Relaxed structures from a DFT study of interstitial Co in MgAl2O4 (Fd-3m)

They can include metastable forms and reference structures, such as a clean host or a free molecule. Learned potentials proposed many of the starting structures, and made any amorphous part.

A periodic cell (Al24CoMg12O48, charge +5, atomic moments summing to 1.9 μB), relaxed in r2SCAN with forces of up to 0.20 eV/Å left:
85
Lattice="-8.0847 -4.0424 4.0424 -4.0424 4.0424 8.0847 -4.0424 8.0847 -4.0424" pbc="T T T"
Al -2.048 4.065 -2.004
Al -4.044 6.107 -2.015
O -6.035 6.234 -1.9
O -9.959 3.931 -0.1
O -4.197 6.264 -0.106
O -6.265 8.016 -0.097
Al -2.083 2.053 0.012
Al -8.072 3.917 0.015
Al -6.017 6.031 0.032
O -4.005 1.878 0.142
O -6.207 4.188 0.093
O -7.978 6.183 0.093
Mg -7.044 0.957 1.037
Mg -11.091 5.075 0.988
Mg -7.656 9.899 1.805
O -10.255 1.945 1.901
O -2.185 1.932 1.923
O -7.968 4.165 1.87
O -6.174 5.951 1.898
O -8.147 7.986 1.896
Al -1.999 0.077 2.006
Al -4.066 2.072 1.992
Al -6.064 4.046 2.019
Al -8.063 6.02 2.046
Al -10.131 8.015 2.031
O -3.981 0.106 2.145
O -5.954 2.14 2.14
O -9.944 6.161 2.114
Mg -4.475 -1.807 2.235
O -8.229 -0.081 2.174
O -4.161 3.927 2.168
O -12.283 3.974 2.163
Mg -9.053 2.996 3.008
Mg -5.086 7.134 3.002
O -9.872 7.945 3.85
O -8.244 -1.915 3.945
O -10.09 -0.098 3.945
O -4.15 1.911 3.946
O -5.922 3.902 3.945
O -8.126 6.213 3.896
Al -8.245 -0.027 4.044
Co -4.042 0.005 4.042
Al -6.112 2.06 4.006
Al -11.973 4.077 4.037
Al -4.058 4.174 4.023
Al -10.047 6.039 4.027
O -7.99 9.996 3.996
O -5.86 0.076 4.137
O -7.933 1.827 4.144
O -10.126 4.147 4.135
O -11.971 5.965 4.137
Al -8.038 8.065 4.152
O -6.189 8.219 4.169
Mg -7.053 5.061 5.034
Mg -10.938 8.975 4.959
Mg -11.161 1.054 5.073
O -7.931 0.075 5.917
O -6.094 1.858 5.938
O -3.951 3.958 5.917
O -11.986 4.131 5.907
O -10.189 5.96 5.923
Al -10.082 4.026 6.042
Al -12.099 6.012 6.043
O -8.028 8.259 5.981
Al -8.086 1.985 6.053
O -8.143 3.875 6.141
O -9.96 2.104 6.18
O -13.937 6.218 6.184
O -5.983 6.173 6.2
O -12.219 8.177 6.206
Mg -9.123 -1.025 7.094
Mg -9.119 7.073 7.088
Mg -5.234 3.159 7.164
O -9.983 3.915 7.954
Al -8.134 4.069 7.969
O -12.181 6.137 7.956
Al -10.17 2.02 8.052
O -8.181 2.139 8.126
Al -14.085 6.072 8.114
O -10.256 0.119 8.182
O -12.075 1.954 8.211
O -6.301 4.189 8.272
O -10.321 1.872 9.981
Al -10.106 0.003 10.104
Al -12.158 2.08 10.124

A periodic cell (Al24CoMg12O48, charge +5, atomic moments summing to 3.8 μB), relaxed in r2SCAN with forces of up to 0.17 eV/Å left:
85
Lattice="-8.0847 -4.0424 4.0424 -4.0424 4.0424 8.0847 -4.0424 8.0847 -4.0424" pbc="T T T"
Al -2.051 4.063 -2.014
Al -4.054 6.101 -2.023
O -6.04 6.228 -1.91
O -9.967 3.923 -0.105
O -4.21 6.261 -0.109
O -6.299 8.011 -0.097
Al -2.084 2.056 0.006
Al -8.066 3.976 0.017
Al -6.036 6.009 0.02
O -3.997 1.896 0.137
O -6.182 4.165 0.1
O -7.977 6.047 0.089
Mg -7.042 0.977 1.038
Mg -11.1 5.075 0.992
Mg -7.662 9.891 1.799
O -10.258 1.946 1.91
O -2.178 1.939 1.921
O -7.968 4.147 1.891
O -6.181 5.944 1.891
Al -2.017 0.075 2.002
Al -4.059 2.085 1.993
Al -6.064 4.046 2.019
Al -8.069 6.007 2.045
Al -10.112 8.017 2.036
O -8.145 7.984 1.957
O -3.984 0.108 2.083
O -5.947 2.147 2.148
O -4.161 3.945 2.147
O -9.95 6.153 2.117
Mg -4.468 -1.799 2.239
O -8.223 -0.083 2.168
O -12.295 3.975 2.162
Mg -9.052 2.99 3.022
Mg -5.087 7.115 3.001
O -8.238 -1.907 3.942
O -10.075 -0.093 3.939
O -4.152 2.045 3.949
O -5.948 3.926 3.938
O -8.132 6.196 3.901
O -9.885 7.933 3.858
Al -8.231 -0.018 4.043
Co -4.043 0.004 4.041
Al -6.093 2.082 4.018
Al -11.983 4.068 4.038
Al -4.065 4.116 4.022
Al -10.045 6.037 4.032
O -7.982 10 3.999
O -5.828 0.08 4.136
O -7.918 1.831 4.148
O -10.139 4.143 4.141
O -11.976 5.956 4.139
Al -8.035 8.057 4.107
O -6.177 8.219 4.167
Mg -7.066 5.058 5.048
Mg -10.941 8.976 4.953
Mg -11.162 1.059 5.059
O -7.918 0.074 5.919
O -6.09 1.864 5.948
O -3.943 3.97 5.936
O -11.991 4.133 5.913
O -10.188 5.956 5.926
O -8.025 8.256 5.954
Al -8.076 1.99 6.062
Al -10.079 4.028 6.052
Al -12.087 6.019 6.053
O -9.956 2.104 6.17
O -8.147 3.878 6.169
O -13.933 6.22 6.194
O -5.984 6.178 6.197
O -12.229 8.165 6.188
Mg -9.114 -1.025 7.089
Mg -9.106 7.075 7.075
Mg -5.231 3.159 7.17
Al -10.178 2.025 8.034
O -9.995 3.916 7.956
Al -8.138 4.077 8.016
O -12.184 6.166 7.959
O -8.19 2.134 8.124
Al -14.078 6.068 8.132
O -10.248 0.126 8.187
O -12.072 1.926 8.206
O -6.287 4.202 8.265
O -10.324 1.871 9.972
Al -10.106 0.003 10.104
Al -12.17 2.073 10.112

A periodic cell (Al24CoMg12O48, charge +4, atomic moments summing to 1 μB), relaxed in r2SCAN with forces of up to 0.13 eV/Å left:
85
Lattice="-8.0847 -4.0424 4.0424 -4.0424 4.0424 8.0847 -4.0424 8.0847 -4.0424" pbc="T T T"
Al -2.045 4.056 -2.02
Al -4.041 6.107 -2.004
O -5.946 6.224 -1.911
O -9.947 3.987 -0.114
O -4.165 6.252 -0.097
O -6.111 8.002 -0.075
Al -2.088 2.04 0.015
Al -8.061 3.937 -0.013
Al -6.008 6.04 0.008
O -4.012 1.861 0.144
O -6.201 4.189 0.088
O -7.937 6.227 0.12
Co -7.902 8.167 0.096
Mg -7.068 0.981 1.013
Mg -11.098 5.067 1.029
Mg -7.702 9.965 1.846
O -10.243 1.947 1.899
O -2.17 1.92 1.908
O -7.974 4.175 1.861
O -6.165 5.942 1.901
Al -1.998 0.041 2.023
Al -4.057 2.062 2
Al -6.064 4.042 2.012
Al -8.053 6.037 2.049
O -8.12 8.033 1.956
Al -10.136 8.057 2.038
O -5.95 2.123 2.135
O -4.16 3.915 2.142
O -9.941 6.201 2.117
O -8.206 -0.122 2.157
O -3.951 0.118 2.233
O -12.264 3.978 2.158
Mg -5.232 -1.264 2.855
Mg -9.059 3.016 3.014
Mg -5.087 7.135 2.992
O -8.22 -1.931 3.924
O -10.075 -0.113 3.929
O -5.934 3.893 3.929
O -8.152 6.238 3.899
O -9.928 8.006 3.891
Al -8.235 -0.03 4.035
Al -6.093 2.034 4.008
O -4.116 1.988 3.97
Al -12.022 4.087 4.047
Al -4.051 4.12 4.005
Al -10.074 6.075 4.035
O -7.974 10.021 4.003
O -5.846 0.097 4.144
O -7.934 1.83 4.127
O -10.153 4.167 4.122
O -11.979 5.97 4.132
Al -8.067 8.093 4.144
O -6.191 8.219 4.172
Mg -7.068 5.061 5.003
Mg -11.073 9.098 5.04
Mg -11.157 1.039 5.061
O -7.939 0.074 5.892
O -6.088 1.885 5.938
O -3.971 3.971 5.927
O -11.993 4.156 5.921
O -10.188 5.955 5.932
Al -8.086 1.994 6.044
Al -10.098 4.039 6.026
Al -12.104 6.055 6.039
Al -14.101 8.073 6.031
O -8.002 8.253 5.98
O -9.979 2.121 6.144
O -8.17 3.902 6.114
O -13.967 6.207 6.2
O -5.997 6.152 6.196
O -12.206 8.025 6.182
Mg -9.109 -1.033 7.075
Mg -9.115 7.077 7.076
Mg -5.257 3.157 7.191
Al -10.146 1.993 8.02
O -8.191 2.132 7.973
O -9.989 3.9 7.974
Al -8.141 4.04 7.953
O -12.203 6.146 7.975
Al -14.086 6.083 8.111
O -10.248 0.094 8.154
O -12.09 1.916 8.175
O -6.32 4.18 8.286
O -10.36 1.81 9.9
Al -12.206 2.008 10.081

A periodic cell (Al24CoMg12O48, atomic moments summing to 1 μB), relaxed in r2SCAN with forces of up to 0.15 eV/Å left:
85
Lattice="-8.0847 -4.0424 4.0424 -4.0424 4.0424 8.0847 -4.0424 8.0847 -4.0424" pbc="T T T"
Al -4.143 6.011 -1.922
O -5.989 6.195 -1.883
O -9.988 4.06 -0.108
Al -8.012 4.093 -0.058
O -4.195 6.183 -0.062
O -5.951 8.001 -0.114
Al -2.019 2.022 0.003
Al -6.088 6.096 0.015
O -3.932 1.919 0.105
O -6.124 4.21 0.089
O -7.975 5.983 0.101
Mg -7.076 1.012 0.976
Mg -11.162 5.141 1.044
Mg -7.03 9.125 1.043
O -3.934 0.122 1.9
O -2.124 1.923 1.905
O -7.985 4.123 1.858
O -6.219 5.917 1.885
Al -2.033 0.018 2.024
Al -4.038 2.024 2.013
Al -6.066 4.025 1.99
Al -8.096 6.059 1.997
O -8.207 -0.099 2.128
O -10.339 1.941 2.058
O -5.945 2.13 2.119
O -12.244 3.924 2.115
O -4.145 3.945 2.124
O -9.989 6.205 2.089
O -8.184 7.991 2.129
Mg -4.976 6.846 2.929
Mg -5.05 -0.993 3.019
Mg -9.071 3.045 3.046
O -8.19 -1.888 3.93
O -9.997 -0.115 3.923
O -4.137 2.134 3.927
O -5.942 3.938 3.916
O -8.245 6.106 3.876
O -9.99 7.976 3.903
Al -8.082 0.015 4.027
Al -6.052 2.028 4.026
Al -12.125 4.05 4.03
Al -4.017 4.029 4.038
Al -10.086 6.045 3.974
Al -8.091 8.023 4.038
O -6.167 0.125 4.136
O -7.963 1.918 4.136
O -10.227 4.142 4.111
O -11.975 5.973 4.077
O -6.271 7.711 4.211
O -8.094 10.008 4.21
Mg -11.103 1.005 5.028
Mg -7.053 5.1 5.016
Mg -11.069 9.161 4.985
O -10.158 5.966 5.846
O -7.967 0.124 5.936
O -6.169 1.925 5.934
O -11.98 4.13 5.911
Al -12.012 6.223 5.933
Al -6.048 0.024 6.041
Al -8.078 2.04 6.037
Al -10.089 4.056 6.026
O -3.894 4.14 5.96
O -13.916 6.291 6
O -8.014 8.181 5.966
O -9.989 2.141 6.144
O -8.177 3.951 6.137
Al -6.083 8.034 6.054
O -12.206 8.108 6.113
O -5.935 6.113 6.226
Mg -5.09 3.068 7.041
Mg -9.096 -0.987 7.054
Mg -9.134 7.045 7.082
Co -13.274 4.996 7.537
O -11.87 6.326 7.802
O -8.183 2.157 7.937
O -9.977 3.947 7.941
Al -10.091 2.045 8.059
Al -8.083 4.06 8.063
O -10.193 0.147 8.154
O -11.984 1.875 8.207
O -6.176 4.153 8.204
Al -14.466 6.447 8.392
Al -10.061 0.052 10.048
O -10.208 1.943 9.973
Al -12.118 2.023 10.106

A periodic cell (Al24CoMg12O48, charge +3), relaxed in r2SCAN:
85
Lattice="-8.0847 -4.0424 4.0424 -4.0424 4.0424 8.0847 -4.0424 8.0847 -4.0424" pbc="T T T"
Al -4.046 6.095 -2.018
O -5.998 6.191 -1.946
O -9.962 3.943 -0.101
O -4.172 6.223 -0.112
O -6.114 7.978 -0.124
Al -2.058 2.058 0.021
Al -8.068 3.981 0.016
Al -6.021 6.072 0.022
O -3.993 1.898 0.137
O -6.196 4.196 0.094
O -7.96 6.143 0.094
Mg -7.046 0.981 1.034
Mg -11.09 5.075 0.995
Mg -7.627 9.855 1.763
O -10.242 1.94 1.895
O -2.172 1.938 1.914
O -7.976 4.17 1.881
O -6.17 5.94 1.911
O -8.171 7.987 1.938
Al -10.112 0.018 2.037
Al -2.006 0.058 2.036
Al -4.064 2.05 2.007
Al -6.064 4.046 2.019
Al -8.066 6.042 2.031
Al -10.124 8.034 2.002
O -8.215 -0.095 2.146
O -3.958 0.106 2.102
O -5.959 2.152 2.127
O -12.265 3.958 2.132
O -9.958 6.153 2.125
O -4.153 3.923 2.158
Mg -4.503 -1.763 2.277
Mg -9.081 3.021 3.022
Mg -5.083 7.111 3.004
O -8.225 -1.927 3.93
O -10.025 -0.098 3.936
O -4.169 1.95 3.945
O -5.933 3.896 3.945
O -8.137 6.193 3.902
O -9.888 7.938 3.857
Al -8.107 -0.028 4.031
Co -4.043 0.004 4.041
Al -6.108 2.02 4.016
Al -12.108 4.077 4.049
Al -4.062 4.111 4.023
Al -10.072 6.035 4.018
O -7.963 9.989 3.991
O -10.19 4.147 4.145
Al -8.039 8.058 4.102
O -6.015 0.114 4.163
O -7.957 1.869 4.15
O -11.99 5.976 4.151
O -6.172 8.216 4.162
Mg -10.96 8.988 4.94
Mg -7.061 5.044 5.041
Mg -11.133 1.029 5.058
O -7.949 0.091 5.948
O -3.945 3.954 5.927
O -11.999 4.144 5.934
O -10.196 5.969 5.93
O -6.131 1.901 5.985
Al -10.102 4.031 6.043
O -7.999 8.24 5.956
Al -8.082 1.996 6.056
Al -12.097 6.031 6.052
O -9.972 2.109 6.185
O -8.173 3.894 6.167
O -13.932 6.227 6.195
O -5.976 6.165 6.194
O -12.227 8.181 6.196
Mg -9.123 -1.026 7.086
Mg -9.111 7.089 7.082
Mg -5.211 3.146 7.183
O -10 3.918 7.961
Al -8.133 4.076 8.021
O -12.177 6.174 7.96
Al -10.176 2.01 8.052
O -8.208 2.145 8.132
Al -14.08 6.081 8.113
O -10.252 0.106 8.182
O -12.079 1.918 8.205
O -6.285 4.196 8.266
O -10.324 1.864 9.971
Al -10.107 0.003 10.104
Al -12.159 2.06 10.114

A periodic cell (Al52CoMg26O104, charge +3), relaxed in r2SCAN with forces of up to 0.10 eV/Å left:
183
Lattice="12.1271 4.0424 0 4.0424 0 12.1271 0 -12.1271 4.0424" pbc="T T T"
Mg 9.097 1.016 1.012
O 1.917 -2.126 1.916
O 9.975 -2.114 1.903
O 12.254 0.106 1.915
Al 2.032 -4.046 2.026
Al 8.073 -1.988 2.036
O 4.112 0.133 1.95
Al 12.138 2.007 2.008
O 3.936 -4.163 2.142
O 6.173 -1.893 2.116
O 7.959 -0.102 2.119
Al 6.026 0.033 2.069
O 10.225 2.119 2.132
Mg 7.053 -5.041 3.025
Mg 11.128 -1.015 3.026
Mg 3.013 -1.008 3.052
O 6.154 -8.193 3.924
O 3.928 -5.974 3.937
O 11.997 -5.948 3.937
O 2.121 -4.172 3.935
O 10.224 -4.161 3.94
Al 12.117 -4.063 3.934
O 7.968 -1.904 3.934
O 6.169 -0.105 3.95
O 12.017 2.099 3.929
Al 8.062 -8.106 4.024
Al 2.028 -6.071 4.04
Al 10.066 -6.104 3.978
Al 6.051 -2.018 4.049
Al 8.084 -0.002 4.049
Al 10.102 2.003 4.039
Al 6.022 -10.067 4.069
O 9.972 -8.016 4.109
O 8.159 -6.192 4.109
Al 4.035 -4.053 4.051
O 1.849 0.144 4.134
O 4.111 -10.178 4.176
O 1.852 -8.005 4.182
O 5.949 -3.929 4.158
O 12.207 -2.192 4.175
O 4.141 -2.136 4.157
O 10.008 0.092 4.156
O 8.211 1.901 4.157
Mg 1.022 -11.118 5.041
Mg 9.093 -3.019 5.042
Mg 5.048 -7.079 5.066
Mg 5.048 1.024 5.066
Mg 13.149 0.992 5.054
O 9.899 -6.272 5.845
O 8.159 -8.014 5.929
O 1.9 -6.184 5.942
O 5.92 -10.184 5.99
Al 10.072 -8.14 6.021
Al 8.033 -6.1 6.021
O 4.135 -3.939 5.961
O 5.95 -2.138 5.963
Al 12.146 -2.002 6.039
O 8.215 0.096 5.966
O 10.019 1.897 5.952
Al 4.027 -10.09 6.083
Al 2.055 -8.085 6.058
Al 6.043 -4.041 6.055
Al 4.032 -2.025 6.062
Al 10.111 -0.002 6.054
Al 8.091 2.017 6.067
O 2.12 -9.986 6.188
O 3.911 -8.168 6.22
O 12.003 -8.17 6.18
O 6.169 -5.949 6.176
O 8.003 -4.161 6.181
O 12.244 -3.933 6.222
O 2.102 -1.899 6.17
O 10.247 -1.924 6.185
O 3.914 -0.11 6.158
O 12.042 -0.137 6.203
Mg 10.923 -5.245 6.895
Mg 7.072 -9.104 7.098
Mg 3.016 -5.075 7.093
Mg 7.077 -1.018 7.073
O 3.912 -9.954 8.008
O 2.033 -8.184 7.986
O 10.228 -8.175 7.959
O 8.011 -5.936 7.96
O 6.162 -4.149 7.971
O 12.066 -2.035 8.015
O 3.914 -1.902 7.971
O 10.267 -0.135 7.986
Al 2.056 -10.111 8.092
Al 12.113 -8.184 8.067
Al 4.061 -8.05 8.124
Al 6.064 -6.068 8.088
Al 8.003 -4.05 8.066
Al 10.095 -1.996 8.06
Al 4.038 0.008 8.07
Al 12.156 0.065 8.072
Al 14.148 2.034 8.086
O 5.967 -7.963 8.201
O 4.163 -6.164 8.206
O 12.245 -5.906 8.204
Co 12.288 -3.952 8.175
O 10.265 -3.924 8.2
O 8.249 -2.169 8.185
O 5.958 0.105 8.188
O 14.036 0.118 8.204
O 12.219 1.91 8.219
Mg 9.099 -7.079 9.106
Mg 5.056 -3.006 9.082
Mg 9.1 1.015 9.077
O 12.203 -7.943 9.943
O 8.249 -3.931 9.948
Mg 12.541 -2.193 9.924
O 4.169 -7.958 10.007
O 5.982 -6.163 9.992
O 14.024 -6.179 9.996
O 10.099 -2.128 9.992
O 12.243 -0.046 9.995
O 4.148 0.107 9.983
O 14.01 1.897 10.006
Al 6.081 -8.083 10.11
Al 14.144 -8.08 10.106
Al 4.076 -6.052 10.113
Al 12.143 -6.08 10.135
Al 10.093 -4.058 10.13
O 12.064 -4.102 10.096
Al 8.095 -2.004 10.114
Al 6.068 0.001 10.091
Al 14.233 0.039 10.124
Al 12.112 2.031 10.123
O 6.186 -9.995 10.209
O 7.992 -8.199 10.214
O 10.244 -5.932 10.209
O 3.979 -4.123 10.227
O 6.203 -1.914 10.203
O 8.004 -0.112 10.215
O 10.212 2.105 10.223
O 14.341 -1.861 10.258
Mg 3.019 -9.07 11.096
Mg 11.117 -9.088 11.109
Mg 7.088 -5.039 11.108
Mg 15.168 3.015 11.102
Mg 10.946 -0.873 11.25
O 7.987 -9.998 12.01
O 6.19 -8.199 12.01
O 14.234 -8.194 12.009
O 3.978 -5.933 12.036
O 12.037 -5.913 11.999
O 10.26 -4.127 11.996
O 8.007 -1.904 12.01
O 6.173 -0.114 12.004
O 14.292 -0.085 12.036
O 11.988 2.097 12.01
Al 6.068 -10.107 12.115
Al 8.091 -8.085 12.12
Al 10.102 -6.068 12.132
Al 4.08 -4.027 12.136
O 12.244 -2.116 12.089
Al 6.08 -2.021 12.128
O 4.146 -10.214 12.215
O 10.009 -7.967 12.228
O 8.207 -6.159 12.226
Al 12.148 -4.043 12.19
O 5.986 -3.922 12.243
O 14.031 -3.909 12.237
O 4.172 -2.12 12.238
Al 14.232 -1.991 12.162
Al 8.043 0.033 12.156
O 9.913 0.186 12.317
Mg 5.084 -7.08 13.12
Mg 13.125 -7.08 13.138
Mg 9.092 -3.04 13.154
O 5.945 -10.216 14.03
O 8.196 -7.974 14.028
O 10.002 -6.166 14.024
O 12.224 -3.892 14.037
Al 4.038 -10.122 14.116
Al 10.099 -8.088 14.141
Al 8.087 -6.068 14.148
Al 14.142 -4.035 14.138
O 3.923 -8.194 14.218
O 12.001 -8.204 14.248
O 14.245 -5.942 14.234
O 6.172 -5.97 14.27
Mg 7.057 -9.083 15.147

A periodic cell (Al52CoMg26O104, charge +1, atomic moments summing to 2 μB), relaxed in r2SCAN:
183
Lattice="12.1271 4.0424 0 4.0424 0 12.1271 0 -12.1271 4.0424" pbc="T T T"
Mg 9.098 1.014 1.011
O 1.92 -2.125 1.911
O 9.974 -2.113 1.898
O 4.128 0.118 1.93
O 12.25 0.117 1.914
Al 2.029 -4.041 2.026
Al 8.073 -2.003 2.016
Al 12.135 2.026 2.017
O 3.935 -4.159 2.139
O 6.171 -1.9 2.109
O 7.959 -0.109 2.109
Al 6.033 0.023 2.053
O 10.218 2.125 2.125
Mg 7.062 -5.045 3.018
Mg 3.027 -1.012 3.045
Mg 11.12 -1.004 3.021
O 6.166 -8.199 3.92
O 3.932 -5.961 3.932
O 11.996 -5.96 3.923
O 2.13 -4.158 3.932
O 10.202 -4.16 3.922
O 7.969 -1.908 3.92
O 6.171 -0.115 3.937
O 12.015 2.135 3.925
Al 8.072 -8.1 4.024
Al 2.021 -6.069 4.036
Al 10.081 -6.086 4
Al 12.119 -4.052 4.031
Al 6.059 -2.025 4.042
Al 8.083 0.001 4.036
Al 10.104 2.023 4.034
Al 6.033 -10.078 4.061
O 1.897 -7.981 4.149
O 9.977 -8.002 4.12
O 8.17 -6.188 4.119
Al 4.039 -4.051 4.051
O 12.225 -2.142 4.142
O 9.994 0.109 4.14
O 8.195 1.906 4.144
O 4.128 -10.197 4.158
O 5.954 -3.931 4.152
O 4.151 -2.138 4.155
O 1.898 0.109 4.151
Mg 1.005 -11.117 5.041
Mg 5.06 -7.071 5.046
Mg 9.089 -3.027 5.035
Mg 13.141 1.013 5.037
Mg 5.055 1.004 5.064
O 8.172 -7.999 5.929
O 1.9 -6.182 5.941
O 9.94 -6.229 5.886
O 8.194 0.105 5.946
O 9.996 1.91 5.944
O 5.942 -10.201 5.969
Al 2.059 -8.096 6.05
Al 10.086 -8.116 6.036
Al 8.055 -6.083 6.035
O 4.147 -3.943 5.963
O 12.221 -3.946 5.969
O 5.955 -2.136 5.956
Al 12.131 -2.012 6.033
Al 10.1 0.008 6.045
Al 4.039 -10.098 6.071
Al 6.062 -4.044 6.062
Al 4.039 -2.031 6.066
Al 8.08 2.02 6.057
Al 14.143 4.035 6.06
O 2.135 -10.013 6.157
O 3.957 -8.196 6.159
O 12.005 -8.186 6.163
O 6.174 -5.951 6.168
O 7.988 -4.157 6.165
O 2.121 -1.917 6.175
O 10.216 -1.909 6.161
O 3.925 -0.119 6.171
O 12.017 -0.106 6.159
Mg 10.996 -5.162 6.967
Mg 7.066 -9.095 7.082
Mg 3.014 -5.083 7.091
Mg 7.073 -1.009 7.071
O 2.204 -8.239 7.93
O 3.956 -10.012 7.974
O 10.208 -8.189 7.957
O 7.993 -5.953 7.96
O 6.193 -4.148 7.971
Al 10.079 -1.997 8.05
O 3.927 -1.913 7.978
O 11.999 -1.882 7.973
O 10.213 -0.099 7.961
Al 12.129 0.026 8.049
Al 2.059 -10.119 8.077
Al 4.047 -8.077 8.09
Al 12.119 -8.09 8.073
Al 6.071 -6.064 8.085
Al 8.086 -4.048 8.072
Al 4.036 0.003 8.077
Al 14.15 2.017 8.082
O 5.964 -7.967 8.197
O 4.175 -6.163 8.197
O 12.225 -6.154 8.185
O 10.023 -3.934 8.188
Co 12.416 -3.887 8.237
O 8.211 -2.124 8.203
O 5.951 0.11 8.189
O 14.038 0.115 8.202
O 12.223 1.892 8.216
Mg 9.091 -7.085 9.094
Mg 5.073 -3.024 9.082
Mg 9.083 1.018 9.08
Mg 12.537 -2.255 9.867
O 4.172 -7.967 10.001
O 12.224 -7.981 9.989
O 5.975 -6.167 9.995
O 14.027 -6.185 9.994
O 8.211 -3.915 9.995
O 10.089 -2.127 9.994
O 12.243 -0.026 10.002
O 4.145 0.109 9.985
O 14.016 1.895 10.006
Al 6.068 -8.084 10.104
Al 4.067 -6.064 10.101
Al 12.13 -6.088 10.117
Al 10.078 -4.071 10.126
Al 8.084 -2.008 10.111
Al 6.06 0.003 10.096
Al 14.219 0.03 10.118
Al 12.115 2.01 10.115
O 6.176 -9.999 10.21
O 7.978 -8.2 10.214
O 10.216 -5.959 10.216
O 3.974 -4.131 10.224
O 11.999 -4.148 10.245
O 6.185 -1.906 10.211
O 7.991 -0.108 10.22
O 10.213 2.102 10.22
O 14.329 -1.866 10.257
Mg 3.012 -9.071 11.087
Mg 11.113 -9.106 11.116
Mg 7.081 -5.048 11.119
Mg 15.166 3.021 11.107
Mg 10.966 -0.888 11.235
O 7.971 -9.999 12.008
O 6.177 -8.199 12.014
O 14.246 -8.208 12.016
O 12.014 -5.961 12.022
O 3.972 -5.939 12.035
O 10.21 -4.158 12.027
O 7.995 -1.898 12.012
O 6.166 -0.109 12.007
O 14.289 -0.088 12.034
O 11.998 2.1 12.008
Al 6.056 -10.104 12.116
Al 8.08 -8.09 12.122
Al 10.097 -6.077 12.134
Al 4.074 -4.03 12.135
O 12.243 -2.115 12.102
Al 6.072 -2.017 12.127
Al 8.046 0.027 12.148
O 4.139 -10.212 12.221
O 9.995 -7.985 12.234
O 8.196 -6.177 12.235
Al 12.126 -4.07 12.152
O 5.977 -3.921 12.243
O 14.036 -3.917 12.242
O 4.167 -2.122 12.237
Al 14.217 -2.001 12.156
O 9.926 0.171 12.299
Mg 5.069 -7.084 13.14
Mg 13.132 -7.091 13.136
Mg 9.081 -3.038 13.147
O 5.945 -10.217 14.03
O 8.194 -7.983 14.033
O 9.995 -6.182 14.035
O 12.221 -3.901 14.02
Al 4.034 -10.107 14.131
Al 10.1 -8.096 14.141
Al 8.083 -6.07 14.15
Al 14.147 -4.038 14.142
O 12.007 -8.215 14.247
O 14.243 -5.949 14.237
O 3.923 -8.193 14.252
O 6.176 -5.957 14.259
Mg 7.061 -9.092 15.151
